r2SCAN+rVV10 gives IrP2O5 (P1) a formation energy of -1.68 eV per atom.

PBEsol predicts that Co7BeSi3 (0001) (R3m) has a surface formation energy of 2.39 J/m^2.

r2SCAN predicts that Zn2Co3IrS8 (P-43m) has a formation energy of -0.64 eV per atom.

r2SCAN gives Mg5(BO3)3F (Pnma) a bulk elastic modulus of 133 GPa.

r2SCAN gives Be3In2O4 (P-4m2) a density of 5.26 g/cm3, an energy above the lowest-energy combination of other phases of 194 meV atom⁻¹, a cohesive energy of 5.20 eV per atom and a D(EF) of 0.07 per eV per atom.

PBEsol predicts that Pd5Te (C2/m) has a formation energy of -0.19 eV per atom.

r2SCAN predicts that Sr3SnOSe4 (Immm) has a density of 5.07 g/cm3, an energy above the lowest-energy combination of other phases of 131 meV atom⁻¹ and a cohesive energy of 4.24 eV per atom.

r2SCAN+rVV10 predicts that BeSnBi2 (P3m1) has a density of 7.98 g/cm3, an energy above the lowest-energy combination of other phases of 40 meV atom⁻¹, a cohesive energy of 3.07 eV per atom and a D(EF) of 0.09 per eV per atom.

PBEsol gives silica (I-42d) (compare: structure) a PBEsol equilibrium volume of 18.57 Å3/atom and a PBEsol formation enthalpy ΔHf at 0 K of -2.537 eV per atom. Experimentally, SiO2 (P3121) has a formation enthalpy of -910.9 kJ/mol (298 K, Kubaschewski thermochemical tables). Experimentally, SiO2 (P3221) has a volume of 13.03 Å³/atom (diffraction).

AFQMC on cohesion (with the RPA's size correction) gives BeAl2TeSe3 (P1) a cohesive energy from auxiliary-field quantum Monte Carlo of 3.89 eV per atom and a proportion of the cohesion energy arising from correlation effects of 36 %.

r2SCAN+rVV10 predicts that Ta2VBi (P4/mmm) has a formation energy of -0.02 eV per atom.

HSE06+D3 gives V2OCl4 (C2/m) a calculated VBM–CBM gap of 2.78 eV.

r2SCAN gives Zr3MoN5 (P2/m) a density of 6.95 g/cm3, an energy above the lowest-energy combination of other phases of 33 meV atom⁻¹, a cohesive energy of 6.68 eV per atom and a D(EF) of 0.07 per eV per atom.

r2SCAN gives Mn2Co3Ga (Cmmm) a density of 8.36 g/cm3, an energy above the lowest-energy combination of other phases of 45 meV atom⁻¹, a cohesive energy of 4.08 eV per atom and a D(EF) of 0.43 per eV per atom.

r2SCAN predicts that BCN (Imm2) has a bulk elastic modulus of 403 GPa.

r2SCAN gives CuTi2Te4 (Fd-3m) a largest site-resolved magnetic moment of 0.58 μB, a spontaneous magnetization of 0.07 T, a magnitude of the spin polarization at the Fermi level of 87 % and an E(lowest non-FM order) − E(FM) of 13 meV per magnetic atom.

r2SCAN gives ScFeAl2 (Cmcm) a shear modulus of 49 GPa and a Young's modulus of elasticity of 127 GPa.

r2SCAN+U gives Ti3Ru2Ir3Si2O20 (Cmm2) a formation energy of -2.12 eV per atom.

r2SCAN+U gives Cu3VO6 (Cmc21) a density of 4.47 g/cm3 and an energy above the lowest-energy combination of other phases of 87 meV atom⁻¹.

r2SCAN predicts that Sr4Y4Mn2Fe3Zr3O24 (Cc) has a density of 5.58 g/cm3, an energy above the lowest-energy combination of other phases of 58 meV atom⁻¹ and a cohesive energy of 6.29 eV per atom.

r2SCAN+rVV10 gives LaBi3O6 (I-42m) an average volume per atom of 17.7 Å3/atom.

BEEF-vdW against the same mixture relaxed again gives ScNi4Si3 (Pmmn) (compare: mixture) a reaction energy for formation from competing phases with the BEEF-vdW functional of 3 meV atom⁻¹.

r2SCAN+U gives CoFeIn2GaO7 (P63mc) an average volume per atom of 11.8 Å3/atom.

r2SCAN predicts that Hf2VAu (Pmma) has a net magnetic moment μ of 0.00 Bohr magnetons per atom.

r2SCAN predicts that AgCu2SbS4 (102) (I-42m) has a workfunction of 5.58 eV.

HSE06 gives vanadium monoxide (Cmcm) a net magnetic moment μ of 0.00 Bohr magnetons per atom.

anisotropic Eliashberg theory in PBEsol predicts that C14 TiMn2 has a superconducting transition temperature from anisotropic Eliashberg theory of 12.2 K.

r2SCAN+U predicts that AcTiO3 (Pnma) has a largest site-resolved magnetic moment of 0.66 μB, a spontaneous magnetization of 0.00 T and an E(lowest non-FM order) − E(FM) of -4 meV per magnetic atom.

r2SCAN gives NiGa (C2/m) a calculated VBM–CBM gap of 0.00 eV.

r2SCAN predicts that Ba4CoS5 (Pnma) has a density of 4.36 g/cm3, an energy above the lowest-energy combination of other phases of 44 meV atom⁻¹ and a cohesive energy of 4.77 eV per atom.

rev-vdW-DF2 gives Pd3Sc2S6 (C2/m) a formation energy of -0.99 eV per atom.

r2SCAN predicts that NaCuMn2Se3 (Cmcm) has a largest site-resolved magnetic moment of 4.24 μB, a spontaneous magnetization of 0.00 T and an E(lowest non-FM order) − E(FM) of -90 meV per magnetic atom.